## Cs2PbPdCl6 (Fm-3m)
r2SCAN+rVV10 results
density: 4.43 g/cm³
energy above competing phases: 19 meV/atom
cohesive energy: 3.31 eV/atom

## tetragonal MnRbI3 (I4/mcm)
r2SCAN meta-GGA results
formation energy: -1.16 eV per atom

## Ru2CoSn (Fm-3m)
r2SCAN meta-GGA results
largest atomic moment: 2.42 μB
magnetisation: 0.78 T
size of the spin polarisation at Fermi level: 59 %
lead of parallel spins over the best other order: 57 meV per magnetic atom

## cubic LaK2IO6 (Fm-3m)
r2SCAN meta-GGA results
volume: 15.2 Å³ per atom

## trigonal CdMg2P2 (P-3m1)
HSE06 hybrid DFT results
calculated least direct gap: 2.00 eV

## orthorhombic K3O3N (Pmm2)
r2SCAN+rVV10 results
formation energy: -1.08 eV per atom

## tetragonal InRbS2 (I4/mcm)
r2SCAN+rVV10 results
formation energy: -1.15 eV per atom

## orthorhombic UFeO4 (Pna2_1)
r2SCAN+U results
formation energy: -2.62 eV per atom
lab value: UFeO4 (Pbcn): formation enthalpy -1600 kJ/mol, or -2.763 eV/atom (powder, oxide melt solution calorimetry)

## CuTeSeBr (P212121)
HSE06 hybrid DFT results
calculated least direct gap: 1.72 eV
calculated band gap with spin-orbit coupling: 1.49 eV

## trigonal Au3RbSe2 (P-3m1)
r2SCAN+rVV10 results
volume: 27.9 Å³ per atom
lab value: volume 28.17 Å³/atom (diffraction)

## tetragonal Li5NBr2 (P4/mmm)
r2SCAN+rVV10 results
volume: 19.8 Å³ per atom

## rhombohedral Al3Fe3YLu2 (R-3m)
DFT (PBEsol) results
remark: the magnetic order is undecided
largest atomic moment: 1.68 μB
magnetisation: 0.00 T
size of the spin polarisation at Fermi level: 0.0 %
lead of parallel spins over the best other order: -4 meV per magnetic atom

## tetragonal Be7NiB2 (I4/mmm), NSP calculation
r2SCAN meta-GGA results
density: 2.95 g/cm³
cohesive energy: 4.45 eV/atom
states at Fermi level: 0.21 per eV per atom

## orthorhombic Hg2O (C222_1)
r2SCAN+rVV10 results
density: 12.09 g/cm³
cohesive energy: 1.71 eV/atom

## MgCr2O4 (Fd-3m)
r2SCAN+U results
volume: 10.4 Å³ per atom
lab value: volume 10.33 Å³/atom (diffraction)

## Ca3EuN2H2 (C2/m)
r2SCAN meta-GGA results
remark: the magnetic order is undecided
net magnetic moment: 0.88 μB per atom